Calculated properties

When a substitutional Te impurity at the Se site in Bi2(SeO3)2(SeO4) (No. 15) is calculated with the study of a defect (r²SCAN, against HSE06's band edges, with one trapped carrier's self-interaction removed), the defect formation energy at mid-gap under the most favorable growth conditions is 0.09 eV.

We ran DFT (r2SCAN) on CaMgZnP2 (No. 156) and found that its magnetic moment per atom is 0.00 μ_B/atom.

When Cu3ScSe3 (R-3) is calculated with DFT (r2SCAN), the ΔEf is -0.79 eV atom⁻¹.

When O vacancy in Lu2CdO4 (Fd-3m) is calculated with r²SCAN, against HSE06's band edges, the donor transition level below the conduction band minimum is 1.24 eV and the trap depth of the deepest defect level, relative to the nearest band edge is 1.37 eV.

We ran QSGW with the vertex on diamond cubic Si (Fd-3m) and found that its QP energy gap at the vertex-corrected QSGW level is 1.31 eV and its minimum vertical gap Eg,dir at the vertex-corrected QSGW level is 3.40 eV. When it is measured, the band gap is 1.1 eV (crystalline) and the smallest direct gap is 3.35 eV (crystalline silicon, E0' transition).

We ran r²SCAN+rVV10 on BaCd2Cl6 (No. 162) and found that its density is 3.65 g/cc, its ΔE vs. competing phases is 42 meV per atom and its energy of cohesion is 3.34 eV atom⁻¹.

We ran the study of a defect (r²SCAN+rVV10, against HSE06's band edges) on interstitial Li in MgZnSn2As4 (I-4) and found that its defect formation energy at mid-gap under the most favorable growth conditions is 0.29 eV and its interstitial formation energy at mid-gap (elemental reference) is -0.93 eV.

We ran hybrid DFT (HSE06) on åkermanite-type Ba2CoGe2O7 and found that its computed bandgap energy is 3.71 eV.

When BiGeTe3 (No. 148) is calculated with vdW-DF-cx, the E_exf is 21.0 meV Å⁻².

We ran r²SCAN+rVV10 on Na2ZnSnS4 (No. 82) and found that its computed bandgap energy is 2.47 eV. In the lab, it shows a band gap of 3.1 eV (tetragonal).

We ran DFT (r2SCAN) on Sc2RuGa8 (No. 123) and found that its atomic volume is 16.9 Å3/atom.

We ran DFT (r2SCAN) on SrAl2Ge2 (No. 164) and found that its ΔEf is -0.50 eV atom⁻¹.

We ran DFT (r2SCAN) on wurtzite-stannite Li2CdGeS4 and found that its computed bandgap energy is 2.83 eV. Measurements on Li2CdGeS4 (Pmn21) find a band gap of 3.15 eV.

We ran the study of doping limits (r²SCAN, against HSE06's band edges) on MgIn2N2 (P63/mmc) and found that its p-type Fermi level limit above Ev is 0.33 eV, its n-type pinning energy below the CBM is -0.52 eV and its larger of the n-type and p-type doping limits is 0.33 eV.

We ran DFT (r2SCAN) on ZrZnGa2 (No. 123) and found that its r2SCAN full-QHA average linear CTE at 300 K is 13.6 10⁻⁶/K and its absolute ratio of negative- to positive-Grüneisen mode contributions to thermal expansion at 300 K, calculated with r²SCAN is 0.00 %.

When CrAu4 (301) (No. 87) is calculated with r²SCAN+rVV10, the surface formation energy is 1.54 J m-2.

When AgHg8Cd23Te32 (P-42m) is calculated with r²SCAN+rVV10, the magnetic moment per atom is 0.00 μ_B/atom.

When FeCoGe4 (No. 65) is calculated with DFT (r2SCAN), the density is 6.76 g/cc, the ΔE vs. competing phases is 191 meV per atom, the energy of cohesion is 4.04 eV atom⁻¹ and the Fermi-level density of states is 0.20 per eV per atom.

When AgZnGaTe3 (No. 20) (elements: metals) is calculated with r²SCAN+rVV10, the lowest antisite pair formation energy is 0.20 eV.

We ran r²SCANh on Ca12Bi7Ge12AsO48 (No. 148) and found that its computed bandgap energy is 3.85 eV.

We ran r²SCAN+rVV10 on InTe (No. 194) and found that its B0 is 23 GPa. Measurements on InTe (I4/mcm) find a bulk modulus of 28.7 GPa (high-pressure diffraction).

When SrIn2Bi2 (P63/mmc) is calculated with DFT (r2SCAN), the shear modulus G is 20 GPa and the elastic modulus is 50 GPa.

When NbSe (No. 225) (no spin) is calculated with DFT (r2SCAN), the ΔEf is -0.16 eV atom⁻¹.

We ran DFT (r2SCAN) on KScHBP2O9 (No. 2) and found that its magnetic moment per atom is 0.00 μ_B/atom.

We ran DFT (r2SCAN) on Rh3ZnAl2 (P4/mmm) and found that its ΔEf is -0.98 eV atom⁻¹.

When TiTe3 (10-2) (No. 11) is calculated with r²SCAN+rVV10, the work function φ is 4.61 eV.

We ran DFT (r2SCAN) on Y4Te2Se (R-3m) and found that its atomic volume is 29.0 Å3/atom.

When Mn5Ga6 (No. 12) is calculated with DFT (r2SCAN), the largest site-resolved magnetic moment is 3.54 μ_B, the volume magnetization μ0M is 0.00 T and the magnitude of the spin polarisation of the Fermi-level density of states is 0.00 %.

When the (001) surface of GdCuZn2 (Pnma) is calculated with RPBE (remark: relaxed again to a volume 9% larger than its try's), the E_ads(C) from RPBE is 2.10 eV.

We ran DFT (r2SCAN) on Zr2SiAs3 (No. 115) and found that its magnetic moment per atom is 0.00 μ_B/atom.

When Y3BiO6 (No. 148) is calculated with hybrid DFT (HSE06), the computed Eg^dir is 3.86 eV and the computed energy gap including spin-orbit interaction is 3.40 eV.

When Ba3Zn2P4 (C2/m) (start: HSE06) is calculated with GW (G₀W₀@HSE06), the computed bandgap energy is 0.51 eV.